DFT results

Calculations on tetragonal MnCo2Pd (P4mm, no. 99) with HLE17 yield an electronic density of states near the Fermi level (within about 0.2 eV) of 0.636 states/eV per atom, an average electron speed at the Fermi level of 3.468 10⁵ m/s, a spin polarization near the Fermi level of -65.79 % and a max. atomic spin moment ms of 3.962 μB.
With PET-OMat-S (machine-learned potential), we obtain for tetragonal TiTaZrAl5 (P4/mmm, no. 123) (remark: without LO-TO splitting) a top zone-centre optical mode of 310 cm⁻¹.
With DFT-PBEsol, we obtain for LaNiAl4Ge2 (R-3m) (-1% biaxial strain in the (0001) plane) a cell volume per atom of 18.9 Å³/atom.
Calculations on W3MoS4Te4 (P3m1) with r2SCAN+D3(BJ) (remark: without LO-TO splitting) yield a top zone-centre optical mode of 420 cm⁻¹.
Calculations on InGa4PAs4 (R3m) with DFT-PBEsol yield an E_f of -0.28 eV/atom.
With DFT-PBEsol, we obtain for cubic ScWV4 (F-43m, no. 216) a Voigt–Reuss–Hill shear modulus of 18.39 GPa, an isotropic Young's modulus in the Voigt–Reuss–Hill (VRH) scheme of 53.34 GPa, an elastic stiffness c11 of 197.6 GPa, an elastic stiffness c12 of 168.4 GPa, an elastic stiffness c44 of 21.46 GPa and a Poisson's ratio (Voigt–Reuss–Hill average) of 0.450.
In experiments on unstrained PdTe2 (C6, P-3m1), the band gap is 0 eV (a metal, no gap). Calculations on merenskyite (palladium ditelluride) (ε_[0001] = -2.25%, uniaxial) with LDA (VWN) yield a theoretical energy band gap of 0.00 eV.
Calculations on trigonal PbRuTeO6 (P312, no. 149) (10 GPa) with LAK yield a max. atomic spin moment ms of 1.514 μB.
Calculations on Zr3Ti3MnCo2Pd3 (Cmm2) with DFT-HSE06 yield an E_f of -0.29 eV/atom.
Calculations on hexagonal CeSH (P6_3/mmc, no. 194) with DFT-HSE06 (remark: doubtful) yield a theoretical energy band gap of 2.02 eV.
With revTPSS, we obtain for trigonal SrLaAu2Sb2 (P-3m1, no. 164) an electronic density of states near the Fermi level (within about 0.2 eV) of 0.372 states/eV per atom.
As measured, unstrained BeO (P63mc) has an electronic permittivity of 2.93 (infrared Lorentz oscillator parameter). As measured, unstrained BeO (hexagonal, P63mc) has a refractive index of 1.72 (at 589 nm). With DFT-r2SCAN, we obtain for wurtzite beryllium oxide (P6_3mc, no. 186) ((10-10) in-plane biaxial strain of -2%) a lowest zone-center optical phonon frequency (negative if imaginary) of 340.5 cm⁻¹, an average ε∞ of 2.943 and a polarization-averaged long-wavelength refractive index of 1.715.
With DFT-PBEsol, we obtain for Au3PSe4 (Pmn21) a cell volume per atom of 23.2 Å³/atom.
With DFT-r2SCAN, we obtain for tetragonal YTiC (P4/nmm, no. 129) (lattice parameters set to YTiO values) a mean NN distance of 2.069 Å and a mean bond length between the C site and its 6 nearest neighbours of 2.345 Å.
When ScCuO2 (R-3m) is measured, the volume is 12.75 Å³/atom (diffraction). With PET-MAD-S 1.6 (machine-learned potential), we obtain for rhombohedral ScCuO2 a cell volume per atom of 12.7 Å³/atom.
Calculations on tetragonal Ag2AlBS4 (I-4, no. 82) ((001) in-plane biaxial strain of +1.5%) with PBEsol0 yield a theoretical direct gap Eg,dir of 3.936 eV.
With DFT-HSE06, we obtain for tetragonal Si3Ge2Sn (I-4m2, no. 119) (ε_[001] = +2.4%, uniaxial) a theoretical direct gap Eg,dir of 0.869 eV.
With DFT-PBEsol, we obtain for orthorhombic Pt2PdGe (Fmmm, no. 69) (lattice parameters set to Pt2NiGe values) (remark: doubtful: the average over energy may be far from the value at the Fermi level itself, and can even change the other way) an electronic density of states near the Fermi level (within about 0.2 eV) of 0.245 states/eV per atom.
In the lab, CdS (hexagonal, P63mc) at ambient pressure shows a density of 4.824 g/cm³ (single crystal, 298 K). With DFT-PBEsol, we obtain for hexagonal cadmium sulfide (P6_3mc, no. 186) (1.5 GPa) a cell parameter a of 4.088 Å, a c of 53.37 Å, a ρ of 4.970 g/cm³, a mean NN distance of 2.503 Å, a distance from sulfur to the closest atom in its first coordination shell of 2.502 Å and a longest S–X distance (X = first-shell neighbor) of 2.503 Å.
Calculations on tetragonal LiY2Ag (P4/mmm, no. 123) with DFT (LDA) (remark: without LO-TO splitting) yield a top zone-centre optical mode of 346 cm⁻¹.
Calculations on hexagonal ScNi6P4 (P-6m2, no. 187) with rVV10 yield an E_f of -0.60 eV/atom.
Calculations on La3PSeS (C2) with DFT-HSE06 yield a theoretical energy band gap of 0.00 eV.
With DFT-HSE06, we obtain for Ti4SeS (P-6m2) (on the lattice of Hf4SeS) (remark: doubtful: the average over energy may be far from the value at the Fermi level itself, and can even change the other way) an electronic density of states near the Fermi level (within about 0.2 eV) of 0.602 states/eV per atom.
Calculations on OsPdAs (F-43m) with PET-OMat-S (machine-learned potential) yield a Voigt–Reuss–Hill shear modulus of 75.24 GPa, an isotropic Young's modulus in the Voigt–Reuss–Hill (VRH) scheme of 198.9 GPa, an elastic stiffness c11 of 329.6 GPa, an elastic stiffness c12 of 113.9 GPa, an elastic stiffness c44 of 58.92 GPa and a Poisson's ratio (Voigt–Reuss–Hill average) of 0.322.
Calculations on KCoO2 (P4/nmm) (-2% biaxial strain in the (001) plane) with DFT (LDA) (remark: not the ground state) yield a max. atomic spin moment ms of 2.836 μB.
Calculations on trigonal Bi3Sb2Se (P-3m1, no. 164) (lattice parameters set to Bi3Sb2Te values) with DFT (LDA) yield a theoretical energy band gap of 0.00 eV.
With HISS, we obtain for tetragonal Cu3AgCl4 (I-42m, no. 121) a cell volume per atom of 21.7 Å³/atom.
Calculations on In5PAs4 (I-4m2) (-1.2% biaxial strain in the (001) plane) with TPSSh (remark: doubtful: the k-mesh, or the interpolation on it, may be too coarse) yield a theoretical direct gap Eg,dir of 0.453 eV.
Calculations on tetragonal MnRe3Ga4Si4 (I4mm, no. 107) with DFT-r2SCAN yield a highest zone-center phonon frequency of the computed cell of 450.4 cm⁻¹ and a ΔH_mix relative to ReGaSi (P4/nmm) and MnGaSi (P4/nmm) of 16.10 meV atom⁻¹.
Calculations on orthorhombic W2Ni (Cmmm, no. 65) (lattice parameters set to W2Mo values) with DFT-PBEsol yield a theoretical energy band gap of 0.00 eV.
With MS-B86bl, we obtain for Ca2RuNiGe2 (P-4m2) an E_f of -0.51 eV/atom.
Calculations on orthorhombic Sc3VO4Cl4 (Fmm2, no. 42) with r2SCAN+D3(BJ) yield a ρ of 3.032 g/cm³, a mean NN distance of 2.164 Å, a cell parameter a of 6.853 Å, a b-axis lattice constant of 7.775 Å, a c of 16.10 Å and a mean separation ⟨d⟩ between scandium and its 4 closest neighbors of 2.094 Å.